Computed values

Crystal  Space group  Case  Functional  Remark  Result  observed
Nb4Cu3  Cmmm  Co substituting for Cu, 1 in 12  DFT-HSE06  -  density of states within about 0.4 eV of the Fermi level 0.716 states/eV per atom  -
ScNi2P2  I4/mmm  neutral Ni-on-Sc antisite, 25-atom cell, from the pure elements  vdW-DF2  doubtful: it includes the strain energy of another functional's geometry  formation energy 2.8 eV  -
Si4C3Sn  Cm  -  DFT-r2SCAN  -  density of states within about 0.4 eV of the Fermi level 0.107 states/eV per atom  -
PdAuAg4  C2/m  -  DFT-PBEsol  -  lowest optical phonon at the zone centre (negative if imaginary) 90.37 cm⁻¹  -
WAlO4  Cmmm  -  PET-OMat-S (machine-learned potential)  doubtful: it relaxed to a cell whose proportions differ from the given one's by over 8%  volume 11 Å³/atom  WAlO4 (C2/m): volume 9.78 Å³/atom (diffraction)
BaSr3Pd  Pm-3m  rubidium dopant on a barium site, 1 in 8  DFT-PBEsol  -  density of states within about 0.4 eV of the Fermi level 0.863 states/eV per atom  -
Sc5Al3  C2/m  Ge substituting for Al (next to 12 Sc), 1 in 12  SG4  -  density of states within about 0.4 eV of the Fermi level 1.054 states/eV per atom  -
AuCu3In  Imma  (001) face, 12.7 Å film  DFT-r2SCAN  -  mean distance to the nearest neighbour 2.531 Å; distance between the film's outermost nuclei 11.07 Å; shortest distance between two atoms 2.426 Å  -
Sc2NO  C2/c  (001) face, 8.9 Å film  r2SCAN+D3(BJ)  -  work function 1.7 eV  -
Bi2PoSe2  R3m  isolated sheet, 1 layer  optB86b-vdW  doubtful  ionization potential 6.0 eV  -
ZnTe  P6422  (11-20) surface, 7.1 Å film  DFT-r2SCAN  -  ionization potential 4.9 eV  ZnTe (F-43m): ionisation energy 5.79 eV
YRh2B2C  I4/mmm  (100) face, 7.5 Å film  HISS+SOC  -  calculated band gap 0.0 eV  -
LiCu2Si  Fm-3m  Ag substituting for Cu, 1 in 16  r2SCAN+rVV10  -  substitution energy 0.6 eV  -
Ag4Cu5  P3m1  magnesium dopant on a silver site (site 2 of 4), 25% Mg  vdW-DF-cx  -  density of states within about 0.4 eV of the Fermi level 0.297 states/eV per atom  -
AgSO4  I-4  (100) face, 11.7 Å film  DFT-HSE06  doubtful: it includes the strain energy of another functional's geometry  surface energy 0.1 J/m2  -
Ti2CoCu3Al2  Pm  -  DFT-HSE06  -  bulk modulus 137 GPa  -